We ran r2SCAN+U, at 300 K with vibrations on Zn2BeFeSi2O8 (space group R3) and found that its atomic volume at 300 K with phonon contributions (r2SCAN+U) is 11.57 Å³ per atom.

When La2Ti2O7 (space group P21) is calculated with r2SCAN+U, at 300 K with vibrations, the atomic volume at 300 K with phonon contributions (r2SCAN+U) is 12.89 Å³ per atom. Experiment gives La2Ti2O7 (P21) a volume of 12.65 Å³/atom (diffraction).

When orthorhombic WO2 (space group No. 62) is calculated with r2SCAN+U, at 300 K with vibrations, the atomic volume at 300 K with phonon contributions (r2SCAN+U) is 10.99 Å³ per atom. In the lab, WO2 (P21/c) shows a volume of 11.09 Å³/atom (diffraction).

We ran r2SCAN+U, at 300 K with vibrations on Ni15Ti4O24 (space group No. 164) and found that its atomic volume at 300 K with phonon contributions (r2SCAN+U) is 10.20 Å³ per atom.

We ran r2SCAN+U, at 300 K with vibrations on LiCuO2 (space group No. 141) and found that its atomic volume at 300 K with phonon contributions (r2SCAN+U) is 8.53 Å³ per atom.